| crystal | symmetry | case | functional | remark | result | experiment |
|---|---|---|---|---|---|---|
| trigonal Y₃Sc₂InN₆ | P3m1, no. 156 | - | PBEsol | - | theoretical widest gap in the density of states around EF 0.421 eV; theoretical energy gap between occupied and unoccupied states 0.421 eV | - |
| trigonal SnSSe | P-3m1, no. 164 | phosphorus replacing selenium (P_Se), at a (0001) biaxial strain of -0.8% (ordered structure's axes), site fraction 1/8 | HSE06 | doubtful | theoretical widest gap in the density of states around EF 0.780 eV; total spin magnetic moment of the cell 1 Bohr magnetons; max. atomic spin moment ms 0.315 Bohr magnetons | SnSSe (alloy, P-3m1): band gap = 1.59 eV (nanostructure, diffuse reflectance) |
| monoclinic AgHgAsS₃ | Cc, no. 9 | lithium replacing mercury (Li_Hg), doped with 25% lithium | r2SCAN | - | theoretical widest gap in the density of states around EF 1.470 eV; theoretical energy gap between occupied and unoccupied states 0.000 eV | undoped AgHgAsS3 (Cc): optical gap = 1.9 eV (at an unstated temperature) |
| SnSi3O8 | Cmmm | B substituting for Si (site 1 of 2), 1 in 6 | HSE06 | - | theoretical widest gap in the density of states around EF 4.112 eV; theoretical energy gap between occupied and unoccupied states 0.232 eV; total spin magnetic moment of the cell 1 Bohr magnetons; max. atomic spin moment ms 0.334 Bohr magnetons | - |
| In3GaSe4 | P3m1 | - | PBEsol+D3(BJ)+U | - | theoretical widest gap in the density of states around EF 0.301 eV; theoretical energy gap between occupied and unoccupied states 0.301 eV | - |
| tetragonal LuSH | P4/nmm, no. 129 | - | RPBE | - | theoretical widest gap in the density of states around EF 0.459 eV; theoretical energy gap between occupied and unoccupied states 0.459 eV | - |
| Ge2Si | Pmn21 | Sn substituting for Ge (next to 3 Ge and 1 Si), 1 in 16 | PBE0@PBE | doubtful: the k-points may have missed a band edge, or a crossing of bands | theoretical widest gap in the density of states around EF 1.651 eV; theoretical energy gap between occupied and unoccupied states 1.651 eV | - |
| trigonal Ga₂AlN₃ | P3m1, no. 156 | - | HSE06 | - | theoretical widest gap in the density of states around EF 3.703 eV; theoretical energy gap between occupied and unoccupied states 3.703 eV | Ga2AlN3 (alloy, P63mc): band gap = 4.09 eV (film, photoluminescence peak) |
| rhombohedral ordered Ge₁.₅Si₁.₅N₄ | R3, no. 146 | - | PW91 | - | theoretical widest gap in the density of states around EF 3.128 eV; theoretical energy gap between occupied and unoccupied states 3.128 eV | - |
| ZnSiO3 | Cm | neutral Si-on-Zn antisite (site 2 of 2), 30-atom cell | revPBE+D3 | - | theoretical widest gap in the density of states around EF 2.186 eV; theoretical energy gap between occupied and unoccupied states 2.186 eV | - |
| MnSe2O6 | P21/c | - | LDA+U | - | theoretical widest gap in the density of states around EF 1.735 eV; theoretical energy gap between occupied and unoccupied states 1.735 eV | - |
| Sc2Ge2Te5 | P-3m1 | - | LDA | - | theoretical widest gap in the density of states around EF 0.624 eV; theoretical energy gap between occupied and unoccupied states 0.624 eV | - |
| Ga5BAs6 | Pmm2 | - | HSE06@PBE | - | theoretical widest gap in the density of states around EF 1.284 eV; theoretical energy gap between occupied and unoccupied states 1.284 eV | - |
| rhombohedral LaYAl₂O₆ | R32, no. 155 | - | PBE0 | - | theoretical widest gap in the density of states around EF 6.986 eV; theoretical energy gap between occupied and unoccupied states 6.986 eV | - |
| hexagonal Mg₂Pd₃O₈ | P6₃mc, no. 186 | gold replacing palladium (Au_Pd), 1 out of 6 | PBEsol0 | - | theoretical widest gap in the density of states around EF 0.614 eV; theoretical energy gap between occupied and unoccupied states 0.000 eV | - |
| Ge5Si | P63mc | - | PBE0 | - | theoretical widest gap in the density of states around EF 1.135 eV; theoretical energy gap between occupied and unoccupied states 1.135 eV | - |
| rhombohedral ordered In₀.₅Al₁.₅O₃ | R3, no. 146 | - | PBE | - | theoretical widest gap in the density of states around EF 3.544 eV; theoretical energy gap between occupied and unoccupied states 3.544 eV | - |
| HfSSe | P-3m1 | - | r2SCAN | - | theoretical widest gap in the density of states around EF 1.055 eV; theoretical energy gap between occupied and unoccupied states 1.055 eV | - |
| orthorhombic NaMgVO₄ | Cmcm, no. 63 | neutral vanadium monovacancy (v_V), cell size N_atoms = 28 | PBEsol | doubtful: the cell, or its vacuum, may be too small for this result | theoretical widest gap in the density of states around EF 1.398 eV; theoretical energy gap between occupied and unoccupied states 0.339 eV | - |
| rhombohedral CuGaTi₂O₆ | R3, no. 146 | indium replacing gallium (In_Ga), 1 out of 4 | PBE | - | theoretical widest gap in the density of states around EF 0.951 eV; theoretical energy gap between occupied and unoccupied states 0.951 eV | - |
| CdTe | - | - | PBE0@PBE | - | theoretical widest gap in the density of states around EF 1.939 eV; theoretical energy gap between occupied and unoccupied states 1.939 eV | band gap = 1.5 eV (zinc blende) |
| beta-BiI | C2/m, no. 12 | bromine replacing iodine (Br_I) (site 1 of 2), 1 out of 12 | vdW-DF-cx | - | theoretical widest gap in the density of states around EF 0.590 eV; theoretical energy gap between occupied and unoccupied states 0.590 eV | BiI (C2/m): band gap = 0.12 eV (at 316 K, by angle-resolved photoemission, on a single crystal) |
| rhombohedral AgBiAsI | R3m, no. 160 | neutral bismuth-on-iodine antisite defect (Bi_I), cell size N_atoms = 28 | PBE | - | theoretical widest gap in the density of states around EF 0.239 eV; theoretical energy gap between occupied and unoccupied states 0.000 eV | - |
| Ga6P5As | R3 | Pb substituting for Ga (site 3 of 4), 1 in 12 | PBE | - | theoretical widest gap in the density of states around EF 0.498 eV; theoretical energy gap between occupied and unoccupied states 0.000 eV | - |